Task: estimate the DFT (PBEsol) result for dhcp Cu.
Answer: atomic volume 11.4 Å^3/atom
In experiments on Cu (Fm-3m), the volume is 11.79 Å³/atom (293 K, diffraction).

Q: What does r2SCAN meta-GGA give for HfOs [Pm-3m]?
A: The density of states within about 0.2 eV of the Fermi energy is 0.130 states/eV per atom.

Task: estimate the PET-OMAD-S (machine-learned potential) result for In6N5P [P3m1] (-0.8% biaxial strain in the (0001) plane).
Answer: total energy per atom referenced to zero strain 1.380 meV atom⁻¹ and mean in-plane stress σ_∥ (positive = tensile) -1.649 GPa

Q: What does PBE+U give for Ca2 F6 O1 V1 [No. 9]?
A: The largest local spin magnetic moment μ_spin is 1.040 μ_B.

Q: What does DFT (PBE) give for face-centered cubic Ag?
A: The B_0 is 91 GPa.
In experiments on Ag (Fm-3m), the bulk modulus is 103.6 GPa.

Q: What does AM05 give for cesium lithium chromium oxide (CsLiCrO₄) [No. 216]?
A: The Hill-averaged shear modulus G_H is 7.43 GPa, the Young's modulus E in the Hill approximation is 20.83 GPa, the elastic constant C11 is 38.46 GPa, the elastic constant C12 is 33.46 GPa and the elastic constant C44 is 14.82 GPa.

Task: estimate the PET-OMat-S (machine-learned potential) result for intermetallic PdAuSn₈ [No. 21] (remark: without LO-TO splitting).
Answer: highest optical phonon frequency at Γ 147 cm-1

Q: What does WC give for intermetallic Fe₃Pt₂Ni [No. 123] (in the unit cell of Fe₃Co₂Ni)?
A: The net spin moment is 1.48 μB per atom.